According to PET-OMat-S (machine-learned potential), Ni₂BiSbAs₂ (P2₁, no. 4) (remark: without LO-TO splitting) has an ω_max(Γ) of 235 cm⁻¹.
At the HSE06 level, CdPo (F4̄3m, no. 216) shows a volume per atom of 38.6 A^3/atom. As measured, it has a volume of 37.01 Å³/atom (diffraction).
At the PBEsol level, HfNiGeSi (P4/nmm, no. 129) shows a volume per atom of 15.1 A^3/atom.
According to PBEsol, W2AlC (P63/mmc) (+3.38% shear strain between [11-20] and [0001]) has an electronic DOS in a window of about ±0.2 eV centered on the Fermi energy of 0.639 states/eV per atom, an E_strained − E_unstrained of 6.570 meV atom⁻¹ and a shear stress of 4.601 GPa.
At the PBEsol level, CrCo₅ (P4/mmm, no. 123) shows a mass per unit volume of 9.252 g cm⁻³, a mean distance to the closest neighbouring atom of 2.437 Å, a cell parameter a of 2.442 Å, a c of 10.44 Å and a shortest Co nearest-neighbor distance of 2.435 Å.
At the AM05 level, mu-Nb6Co7 (R-3m) shows a magnetic moment of 0.18 μ_B/atom.
At the HSE06 level, Zr₂CoNiSi₂ (C2/m, no. 12) (+1.5% strain along the [100] axis, no transverse cell relaxation) shows an electronic DOS in a window of about ±0.2 eV centered on the Fermi energy of 0.375 states/eV per atom, an E_strained − E_unstrained of 3.394 meV atom⁻¹ and a σ_uniaxial (tensile > 0) of 4.902 GPa.
According to r2SCAN, Pb₃ZrTi₂O₉ (Pm, no. 6) (remark: doubtful) has an electron band mass of 1.08 m₀.
At the rev-vdW-DF2 level, ZrTiSe₄ (P2/m, no. 10) shows an electronic DOS in a window of about ±0.2 eV centered on the Fermi energy of 0.226 states/eV per atom.
At the PET-OMAD-S (machine-learned potential) level, Li₃MoO₃H₃ (R3, no. 146) (remark: without LO-TO splitting) shows an ω_max(Γ) of 1577 cm⁻¹.
At the HSE03 level, GaAlBSb₃ (Cm, no. 8) shows a computed bandgap of 0.49 eV.
According to SevenNet-l3i5 (machine-learned potential), CdZn4O5 (Immm) (+3% uniaxial strain along [010]) has an E_strained − E_unstrained of 3.089 meV atom⁻¹ and a σ_uniaxial (tensile > 0) of 2.907 GPa.